{"compound": "Sn3Se3S2Te", "space_group": "P1", "method": "rVV10", "volume [Å³/atom]": 27.0}
{"compound": "Na2ThAs2", "space_group": "P-3m1, trigonal", "system": "+1.2% biaxial strain in the (11-20) plane", "method": "PBEsol", "volume [Å³/atom]": 26.3}
{"compound": "Br", "space_group": "R-3m", "method": "rVV10", "volume [Å³/atom]": 33.7, "experiment": "Br (Cmce): volume 32.25 Å³/atom (80 K, diffraction)"}
{"compound": "Sn7Ge6PbSi2", "space_group": "Pm, monoclinic", "method": "SevenNet-l3i5 (machine-learned potential)", "volume [Å³/atom]": 29.2}
{"compound": "Cu3Au2Sn", "space_group": "C2/m", "system": "-3% biaxial strain in the (010) plane", "method": "HSE06", "volume [Å³/atom]": 15.7}
{"compound": "Nb5Mn", "space_group": "Cmmm", "method": "r2SCAN-L", "volume [Å³/atom]": 16.9}
{"compound": "Ru2Cu", "space_group": "I4/mmm, tetragonal", "method": "SOGGA", "volume [Å³/atom]": 12.8}
{"compound": "AgAuAl2O4", "space_group": "P-6m2, hexagonal", "system": "1 + 1 superlattice", "method": "r2SCAN", "volume [Å³/atom]": 11.1}
{"compound": "Sr2AlO3H", "space_group": "I4mm, tetragonal", "system": "+3% biaxial strain in the (110) plane", "method": "r2SCAN", "volume [Å³/atom]": 13.6}
{"compound": "Hg2Zn4TeSSe4", "space_group": "C2, monoclinic", "method": "PBEsol", "volume [Å³/atom]": 24.6}
{"compound": "BrF5", "space_group": "Cmc21", "method": "rVV10", "remark": "doubtful: it relaxed to a cell whose proportions differ from the given one's by over 8%", "volume [Å³/atom]": 14.9}
{"compound": "CsNa2BN2", "space_group": "I4/mmm, tetragonal", "method": "rSCAN", "volume [Å³/atom]": 16.6}
{"compound": "half-Heusler ZrCoAs", "system": "+2.4% biaxial strain in the (001) plane", "method": "SCAN0", "volume [Å³/atom]": 16.3}
{"compound": "CaClI", "space_group": "C2/m", "system": "+1.5% uniaxial strain along [001]", "method": "PBEsol+D3", "volume [Å³/atom]": 32.3}
{"compound": "K3Na6As2P", "space_group": "Immm, orthorhombic", "system": "+1.5% biaxial strain in the (010) plane", "method": "PET-OMat-S (machine-learned potential)", "volume [Å³/atom]": 25.7}
{"compound": "CsRbH2Se2", "space_group": "P1, triclinic", "method": "MACE-MPA-0 (machine-learned potential)", "remark": "doubtful: it relaxed to a cell whose proportions differ from the given one's by over 8%", "volume [Å³/atom]": 31.4}
{"compound": "Ag4SnSb", "space_group": "P4/mmm, tetragonal", "system": "+0.5% biaxial strain in the (110) plane", "method": "PET-MAD-S 1.6 (machine-learned potential)", "volume [Å³/atom]": 20.4}
{"compound": "scandium monogermanide", "space_group": "Cmcm, orthorhombic", "method": "optB88-vdW", "volume [Å³/atom]": 19.3}
{"compound": "BaCaPtGa", "space_group": "R3m, rhombohedral", "method": "PET-OMAD-S (machine-learned potential)", "volume [Å³/atom]": 31.8}
{"compound": "Ba2Sb2O5", "space_group": "P21/c, monoclinic", "method": "MACE-MPA-0+D3(BJ) (machine-learned potential)", "volume [Å³/atom]": 17.9}
{"compound": "C3BrN", "space_group": "P21/m, monoclinic", "system": "at 2 GPa", "method": "LDA", "volume [Å³/atom]": 14.9}
{"compound": "BaNbSbO6", "space_group": "Cm, monoclinic", "method": "LDA", "volume [Å³/atom]": 15.3}
{"compound": "Y3SnSb4", "space_group": "Pm-3m", "method": "PET-OMAD-S (machine-learned potential)", "volume [Å³/atom]": 29.1}
{"compound": "Ca3MgAg2", "space_group": "P4/mmm", "method": "PET-MAD-S 1.6 (machine-learned potential)", "volume [Å³/atom]": 27.0}